Simulation summary

## rhombohedral Ga$_{6}$Si$_{5}$ [R$\bar{3}$c, #167]
r²SCAN results
hole eff. mass (directional harmonic avg.): 0.203 mₑ

## trigonal TaNb$_{2}$VC$_{4}$ [P3m1, #156], in the TaNb$_{2}$SiC$_{4}$ lattice
WC results
electronic density of states near the Fermi level (within about 0.2 eV): 0.419 states/eV per atom

## FeCo2Pt [P4/mmm]
HISS results
remark: doubtful: it relaxed to a cell whose proportions differ from the given one's by over 8%
volume per atom: 13.1 Å^3/atom

## triclinic ordered LiTa$_{0.5}$Nb$_{0.5}$O$_{3}$ [P1, #1]
r²SCAN results
highest Γ-point phonon frequency of the simulation cell: 791.5 cm^-1
excess enthalpy over a mechanical mixture of P$\bar{1}$ LiTaO$_{3}$ and P$\bar{1}$ LiNbO$_{3}$: 0.793 meV/atom

## D03 Fe$_{3}$Ge, +2.4% uniaxial deformation along [111], cell otherwise fixed
PBEsol+SOC results
total magnetic moment per atom: 1.48 μ_B/atom
lab value: unstrained Fe3Ge (Fm-3m): saturation moment per atom 1.323 μB (saturation magnetisation)

## trigonal Hf$_{6}$CNO [P312, #149]
GGA-PBEsol results
volume per atom: 15.2 Å^3/atom

## orthorhombic W$_{2}$Ta [Cmcm, #63]
optB86b-vdW results
calculated bandgap energy: 0.00 eV

## orthorhombic TiNbAl$_{4}$ [Amm2, #38]
MS-PBEl results
volume per atom: 16.0 Å^3/atom